First-principles data

Compound	Symmetry	System	experiment	Functional	Remark	Result
Na6ZnSn2	C2/m	-0.8% biaxial strain in the (010) plane	unstrained Na6ZnSn2 (C2/m): volume = 28.26 Å³/atom (293 K, diffraction)	PET-OMat-S (machine-learned potential)	-	volume 28.6 Å³/atom
GaBAsBi	R3m	-	-	LDA	-	volume 20.4 Å³/atom
rocksalt ZnS	Fm$\bar{3}$m	-	-	PBEsol	-	average DOS within approximately ±0.2 eV of the Fermi level 0.245 states/eV per atom; Fermi-surface average of v$_{F}$ 3.658 10⁵ m/s; E − E(P63mc) 270.6 meV atom⁻¹
ScGa3Al2N6	P3m1	at 2 GPa	-	PET-OMat-S (machine-learned potential)	-	volume 11.7 Å³/atom
Al$_{5}$GaP$_{6}$	Cm	-	-	PBEsol	doubtful	CBM effective mass 0.33 mₑ
Nb4CrCN4	R3m	-	-	PBEsol	doubtful: it includes the strain energy of another functional's geometry	formation energy per atom -0.99 eV per atom
Zr$_{3}$HfO$_{8}$	Amm2	+1% biaxial strain in (010), no Poisson relaxation	-	PBE	-	theoretical band gap 4.04 eV
ScNi	Pm$\bar{3}$m	(001) in-plane biaxial strain of -3%	-	MACE-MPA-0 (machine-learned potential)	-	lowest ω$_{opt}$(Γ) (< 0 if imaginary) 180.7 cm⁻¹